At the PET-OMat-S (machine-learned potential) level, LiAgTaNbTe6 (Cm, No. 8) shows a bulk modulus of 42 GPa.
At the PBEsol level, MgSn2O3 (0 1 0) (P21/m, No. 11) (4.0 Å thick film) shows an ionization potential of 4.80 eV.
According to HSE06, the (001) surface of TeO2 (P43212) (11.2 Å film) has a calculated smallest direct gap of 4.208 eV. As measured, bulk TeO2 (alpha-TeO2 (paratellurite), P41212) has a smallest direct gap of 3.79 eV (powder, diffuse reflectance spectroscopy).
According to PBE+D3(BJ), a Te_S⁰ center in TiSTe (P3m1, No. 156) (27 atoms/cell) has a density of states within about 0.4 eV of the Fermi level of 0.448 states/eV per atom.
At the PBE level, sulvanite-type Cu3TaS4 shows an energy of formation of -0.63 eV per atom.
According to PBEsol, CaPbHf2O6 (Pmm2, No. 25) (remark: doubtful) has a hole mass (harmonic mean over directions) of 2.114 m_e.
At the HSE06@PBE level, CdHg3I5Br3 (Pmm2, No. 25) shows a calculated band gap of 2.05 eV.
At the HSE06@PBE level, rock-salt PbSe (0 0 1) (Fm-3m, No. 225) (6.1 Å thick film) shows an electron affinity of 3.01 eV. In the lab, PbSe (Fm-3m) shows an electron affinity of 4.2 eV.
According to r2SCAN, HfZrSi2 (Pmc21, No. 26) has a calculated band gap of 0.00 eV.
At the MS2 level, hcp Lu shows a calculated band gap of 0.00 eV. Experiment gives Lu (P63/mmc) a band gap of 0 eV (a metal, no gap).
At the PBEsol level, an In_Si center in Ge3Si (P-4m2, No. 115) (substituted fraction x = 1/16) (remark: doubtful) shows a substitution energy of 0.65 eV.
At the SevenNet-0 (machine-learned potential) level, β-Ga2O3 (C2/m, No. 12) shows an energy of formation of -1.89 eV per atom. In the lab, it shows a formation enthalpy of -1089.1 kJ/mol (β, monoclinic).
At the HSE06 level, TiNbO4 (Pc, No. 7) shows a calculated band gap of 0.00 eV.
According to PBE0@PBE, InAl2N3 (P3m1) has a calculated band gap of 2.86 eV.
According to r2SCAN+D3(BJ), In3NAs2 (11-20) (P3m1, No. 156) (4.0 Å thick film) (remark: doubtful: it includes the strain energy of another functional's geometry) has a surface energy of 0.44 J/m².
According to PBEsol, Ir2P (1 1 1) (Fm-3m, No. 225) (16.1 Å thick film) has a work function of 5.11 eV.
According to PBE, In4GaP5 (11-20) (R3m, No. 160) (6.1 Å thick film) has an ionization potential of 5.28 eV.
According to vdW-DF-C09, a 2D sheet of Hf2ZrSe6 (C2/m, No. 12) (1L) has an ionization potential of 5.64 eV.
At the PBE level, CoNiSi2 (0 1 0) (Pmc21, No. 26) (5.8 Å thick film) shows a work function of 4.29 eV.
According to SevenNet-0 (machine-learned potential), hexagonal InGaO3 (10-10) (5.7 Å thick film) has a surface energy of 0.70 J/m².
At the PBE level, a Zn_Pt center (site 2 of 2) in Pt2GeSi (P21/m, No. 11) (6.25% Zn-doped) shows a density of states within about 0.4 eV of the Fermi level of 0.311 states/eV per atom.
At the revPBE+D3(BJ) level, SbGaSe2Te (R3m, No. 160) (remark: doubtful: it includes the strain energy of another functional's geometry) shows an energy of formation of -0.30 eV per atom.
According to r2SCAN, a C_B center (site 1 of 4) in B12AsP (R3m, No. 160) (substituted fraction x = 1/48) has a lattice constant a of 6.036 Å, a lattice constant c of 11.89 Å, a mean distance from the doped site to its 6 nearest neighbours of 1.775 Å and a change in volume per atom of -0.345 %.
At the r2SCAN level, trirutile-type Li2TiF6 (0 0 1) (4.5 Å thick film) shows a calculated band gap of 5.25 eV.
According to PBE, a N_O center (next to 3 Ca and 3 Sr) in Sr2CaO3 (P-3m1, No. 164) (-2.4% biaxial strain in the (0001) plane (cubic {111}), 8.33% N substitution) has a net spin moment of the cell of 0.999 μB.
At the revTPSS level, the (010) surface of In2AlN3 (Imm2) (10.2 Å film) (remark: doubtful: it includes the strain energy of another functional's geometry) shows a surface energy of 1.60 J/m².
At the PET-OMat-S (machine-learned potential) level, TaSi3C4 (P3m1, No. 156) shows a shear modulus (Hill average) of 115.1 GPa, a Young's modulus (Hill average) of 289.5 GPa, an elastic constant C11 of 398.8 GPa, an elastic constant C12 of 108.6 GPa, an elastic constant C13 of 80.87 GPa and an elastic constant C33 of 452.6 GPa.
According to PBEsol, tausonite (SrTiO3) has a shear modulus (Hill average) of 116.8 GPa, a Young's modulus (Hill average) of 289.7 GPa, an elastic constant C11 of 350.5 GPa, an elastic constant C12 of 104.2 GPa, an elastic constant C44 of 112.7 GPa and a Poisson's ratio (Hill average) of 0.241. As measured, it has a shear modulus of 117 GPa (perovskite, isotropic aggregate value), a Young's modulus of 267 GPa, a C11 of 315 GPa (cubic perovskite, single crystal, 300 K, resonant ultrasound spectroscopy), a C12 of 102 GPa (single crystal), a C44 of 123 GPa (cubic, single crystal) and a Poisson's ratio of 0.237.
At the HSE06 level, a 2D sheet of Bi2SbAsS3Te3 (remark: doubtful: it includes the strain energy of another functional's geometry) shows an energy of mixing from Bi2Sb2S3Te3 and Bi2As2S3Te3 as such sheets of 1.783 meV/atom.
According to PBEsol, the (100) surface of PtNiGe2 (Pmn21) (3.6 Å film) has a surface energy of 1.16 J/m².
At the LDA level, Ti2VMoN2 (Imm2, No. 44) (remark: doubtful: it includes the strain energy of another functional's geometry) shows an energy of formation of -1.26 eV per atom.
At the r2SCAN level, a Ga_Ge center in CaHgGeSe3 (P-6, No. 174) (substituted fraction x = 1/6) shows a substitution energy of -0.86 eV.